Computed values

Crystal  Symmetry  Method  V/N [A^3/atom]  observed
HgPt2Se3  P-3m1  r2SCAN  21.5  HgPt2Se3 (C2/m): volume 23.82 Å³/atom (diffraction)
SrLaAuTe₂Se  Cmcm, #63  r2SCAN+rVV10  29.9  -
Zr₂NiAl₃  P6₃/mmc, #194  r2SCAN  16.6  -
MnSnF₄  C2/c, #15  r2SCAN+U  14.7  -
Mn₂VSe₆  C2/m, #12  r2SCAN+rVV10  21.4  -
NiGa  P6/mmm, #191  r2SCAN  13.9  NiGa (Pm-3m): volume 12.02 Å³/atom (diffraction)
NiPdPtZn  I4̄m2, #119  r2SCAN  13.5  -
K₃ThPa₂O₉  P3̄m1, #164  r2SCAN  17.1  -